## CdCl2-type nickelous chloride
LDA+U results
maximum site-projected spin moment: 1.657 Bohr magnetons
experimental value: ordered moment 2.11 μB (for Ni)

## CrCo3S4Br4, 2D slab
HSE03 results
maximum site-projected spin moment: 3.031 Bohr magnetons

## NaLiMn2S4 in Pmm2
r²SCAN results
remark: not the ground state
maximum site-projected spin moment: 4.024 Bohr magnetons

## CrTe (chromium(II) telluride), (10-10) thin film, ~10 Å thick, outermost Te replaced by Se
HSE06 results
maximum site-projected spin moment: 3.966 Bohr magnetons

## VF2 in P42/mnm, (001) surface, 6.5 Å film
PW91 results
maximum site-projected spin moment: 2.647 Bohr magnetons

## ilmenite-type manganese metatitanate
PBE results
maximum site-projected spin moment: 4.306 Bohr magnetons
experimental value: ordered moment 4.55 μB (for Mn, at 4.2 K, by neutron diffraction)

## VOCl in Pmmn, under +1.5% of biaxial strain in the (001) plane
LDA+U results
maximum site-projected spin moment: 1.568 Bohr magnetons
experimental value: VOCl (Pmmn): ordered moment 1.3 μB (for V, roughly, at 2 K, by neutron diffraction, on a powder)

## MnNiTi2O6 in R3
LDA results
maximum site-projected spin moment: 4.116 Bohr magnetons

## BaCo2P2O8 in R-3
PBE results
maximum site-projected spin moment: 2.599 Bohr magnetons

## Na2CaOF2 in P4/mmm, neutral vacant Na site, 24 atoms per supercell
PBEsol results
maximum site-projected spin moment: 0.163 Bohr magnetons

## VMnO3 in R32
LDA results
maximum site-projected spin moment: 3.859 Bohr magnetons

## ramsdellite manganese(IV) oxide in Pnma, (100) surface plane, thickness t = 13.6 Å
LDA results
remark: not the ground state
maximum site-projected spin moment: 2.355 Bohr magnetons